First-principles data

Crystal & Space group & Case & Functional & Remark & Result & measured \\
\hline
SbInO3 & #161 & - & LDA & - & computed VBM–CBM gap 2.92 eV & - \\
LiAlO2 & P3m1 & - & GGA-PBEsol & - & E_form -2.79 eV per atom & LiAlO2 (P41212): formation enthalpy = -1190 kJ/mol (298 K, Kubaschewski's thermochemical tables) \\
La2Pd2PBiO2 & #99 & - & GGA-PBEsol & without LO-TO splitting & ω_max(Γ) 381 cm^-1 & - \\
ZrTaSi & #139 & applied [001]–[100] shear of +3% & PET-MAD-S 1.6 (machine-learned potential) & - & lowest optical-branch frequency at the BZ center (negative for an imaginary mode) 132.9 cm^-1 & - \\
CdZn5S5Se & #156 & - & r²SCAN-L & - & volume per atom 21.2 Å³/atom & - \\
RbAg2RhF6 & #148 & ε_biax = +1.6% in the (11-20) plane & r²SCAN+D3(BJ)-ATM+SOC & - & computed VBM–CBM gap 2.08 eV & - \\
TiZn & #65 & - & r²SCAN & - & D_calc 6.184 g/cc; average distance from each atom to its closest neighbor 2.703 Å; lattice parameter a 4.413 Å; lattice parameter b 4.414 Å; cell length c 3.123 Å; mean distance between the zinc site and the 12 closest atoms 2.842 Å & - \\
MgAs2 & #98 & at 3 gigapascals & r²SCAN & - & relative volume variation -5.993 % & - \\
LaCoH6 & #166 & (0001) biaxial strain, ε_∥ = -1.5%, ε_⊥ = 0 & GGA-PBEsol & - & computed VBM–CBM gap 1.54 eV & - \\
Lu2O2HF & #160 & - & SevenNet-l3i5 (machine-learned potential) & - & volume per atom 12.2 Å³/atom & - \\
LiIn2BiS2 & #119 & - & LAK & doubtful: it includes the strain energy of another functional's geometry & E_form -0.75 eV per atom & - \\
CaTiIrIn & #216 & - & LDA & - & computed VBM–CBM gap 0.68 eV & - \\